First-principles data

According to GGA-PBEsol, CuFeS2 (I-42d) (remark: without LO-TO splitting) has a highest Γ-point phonon frequency of 389 cm-1.

According to B3LYP, CrBr3 (R-3) (remark: it relaxed far from the starting structure; without LO-TO splitting) has a highest Γ-point phonon frequency of 298 cm-1. Experiment gives CrBr3 (R-3) a highest zone-centre phonon of 278 cm⁻¹ (rhombohedral BiI3 type, single crystal, Raman spectroscopy).

At the PET-OMAD, harmonic, on a structure that the potential relaxed and DFT didn't level, KTaO3 (Pm-3m) (remark: without LO-TO splitting) shows a highest Γ-point phonon frequency of 526 cm-1. When it is measured, the highest zone-centre phonon is 838 cm⁻¹ (cubic perovskite, 232 K, infrared reflectance).

At the HSE06+D3 level, orthorhombic K<sub>2</sub>SO<sub>4</sub> (remark: without LO-TO splitting) shows a highest Γ-point phonon frequency of 1205 cm-1. In the lab, it shows a highest zone-centre phonon of 1146 cm⁻¹ (powder, Raman).

According to rVV10, diamond-cubic Ge (remark: without LO-TO splitting) has a highest Γ-point phonon frequency of 262 cm-1. Experimentally, Ge (Fd-3m) has a highest zone-centre phonon of 300.7 cm⁻¹ (diamond, single crystal, 298 K, Raman scattering).

According to BLYP, scheelite-type MoBaO<sub>4</sub> (remark: without LO-TO splitting) has a highest Γ-point phonon frequency of 857 cm-1. Experiment gives it a highest zone-centre phonon of 892 cm⁻¹ (spontaneous Raman).

At the optB88-vdW level, ZnAl2O4 spinel (Fd-3m) (remark: without LO-TO splitting) shows a highest Γ-point phonon frequency of 752 cm-1. Measurements on it find a highest zone-centre phonon of 758 cm⁻¹ (single crystal, Raman).

At the r²SCAN level, TbPO4 (I41/amd) (remark: without LO-TO splitting) shows a highest Γ-point phonon frequency of 1055 cm-1. Experiment gives it a highest zone-centre phonon of 1049 cm⁻¹ (zircon, single crystal, 298 K, highest Raman-active mode, B1g internal; 11 of 12 expected Raman modes observed, polarized Raman).

At the RPBE level, cubic Co<sub>3</sub>O<sub>4</sub> (remark: without LO-TO splitting) shows a highest Γ-point phonon frequency of 604 cm-1. When it is measured, the highest zone-centre phonon is 689.6 cm⁻¹ (polycrystal, 295 K, Raman).

At the SCAN level, CdSiP2 (I-42d) (remark: without LO-TO splitting) shows a highest Γ-point phonon frequency of 481 cm-1.

At the HSE06+D3 level, 3C-SiC (remark: without LO-TO splitting) shows a highest Γ-point phonon frequency of 831 cm-1. Measurements on it find a highest zone-centre phonon of 797.5 cm⁻¹ (3C (zinc blende), 292 K, FTIR reflectance).

According to revPBE, Sn<sub>4</sub>As<sub>3</sub> (R-3m, #166) (remark: without LO-TO splitting) has a highest Γ-point phonon frequency of 161 cm-1. In experiments on Sn4As3 (R3m), the highest zone-centre phonon is 178 cm⁻¹ (single crystal, polarized Raman).

According to vdW-DF-cx, tetragonal YLiF<sub>4</sub> (remark: without LO-TO splitting) has a highest Γ-point phonon frequency of 469 cm-1. Measurements on it find a highest zone-centre phonon of 447 cm⁻¹ (Raman).

At the optB88-vdW level, tetragonal BiOBr (P4/nmm) (remark: without LO-TO splitting) shows a highest Γ-point phonon frequency of 448 cm-1.

According to revPBE, B1 BaO (remark: without LO-TO splitting) has a highest Γ-point phonon frequency of 55 cm-1. Measurements on it find a highest zone-centre phonon of 146 cm⁻¹ (infrared TO mode).

At the optB88-vdW level, VNdO<sub>4</sub> (I4<sub>1</sub>/amd, #141) (remark: without LO-TO splitting) shows a highest Γ-point phonon frequency of 872 cm-1. In experiments on it, the highest zone-centre phonon is 871 cm⁻¹ (zircon, single crystal, 298 K, A1g, highest Raman-active mode).

At the RPBE level, layered LiCoO₂ (R-3m, No. 166) (remark: without LO-TO splitting) shows a highest Γ-point phonon frequency of 556 cm-1. In experiments on it, the highest zone-centre phonon is 594 cm⁻¹ (powder, Raman mapping).

According to GGA-PBEsol, zinc-blende CuCl (remark: without LO-TO splitting) has a highest Γ-point phonon frequency of 168 cm-1. Measurements on it find a highest zone-centre phonon of 173 cm⁻¹ (single crystal, 80 K, Raman).

According to GGA-PBEsol, Ti<sub>3</sub>Na<sub>2</sub>O<sub>7</sub> (P2<sub>1</sub>/m, #11) (remark: without LO-TO splitting) has a highest Γ-point phonon frequency of 891 cm-1.

At the vdW-DF3-opt2 level, ZrRb<sub>2</sub>F<sub>6</sub> (P-3m1, #164) (remark: without LO-TO splitting) shows a highest Γ-point phonon frequency of 569 cm-1.

According to LAK, rock-salt AgF (Fm-3m, #225) (remark: without LO-TO splitting) has a highest Γ-point phonon frequency of 184 cm-1. Measurements on it find a zone-centre TO phonon of 176 cm⁻¹ (low temperature).

At the PBE0 level, B2 TlCl (remark: without LO-TO splitting) shows a highest Γ-point phonon frequency of 27 cm-1. Experimentally, it has a zone-centre TO phonon of 63.71 cm⁻¹.

At the HSE06+D3 level, AlTa<sub>4</sub>C<sub>3</sub> MAX phase (remark: without LO-TO splitting) shows a highest Γ-point phonon frequency of 727 cm-1. As measured, it has a highest zone-centre phonon of 685 cm⁻¹ (α, highest Raman-active mode, E1g, Raman spectroscopy).

According to r²SCAN+rVV10, PbF2 (Fm-3m) (remark: without LO-TO splitting) has a highest Γ-point phonon frequency of 256 cm-1. In experiments on it, the highest zone-centre phonon is 257 cm⁻¹ (300 K, Raman scattering).